O2Sn (P6222, No. 180) by GW (G0W0 from r2SCAN) -> calculated energy band gap 4.56 eV [observed: O2Sn (P42/mnm): band gap = 3.6 eV (300 K, optical)]
Ge3SeTe2 (Pmmn), +2.4% uniaxial strain along [100], other dimensions held by r2SCAN -> calculated energy band gap 0.40 eV
Cu2GaTe4Zn (Fmm2, No. 42) by LDA -> calculated energy band gap 0.00 eV
AlGaIn2N4 (P3m1, No. 156) by B3PW91 -> calculated energy band gap 1.85 eV
stannite CdCu2S4Sn (I-42m, No. 121) by HSE06 -> calculated energy band gap 1.05 eV [observed: band gap = 1.38 eV]
Y7Ni2TeSe (Imm2), +1% uniaxial strain along [001] by HSE06 -> calculated energy band gap 0.00 eV
wurtzite-derived Mg2N3P, -1.2% uniaxial strain along [010] by PBEsol -> calculated energy band gap 3.68 eV [observed: unstrained Mg2N3P (Cmc21): band gap = 5.3 eV (powder, N K-edge X-ray emission and absorption spectroscopy)]
CrPdSe4 (P2/m, No. 10), spins alternating (100) planes by HSE06 -> calculated energy band gap 0.00 eV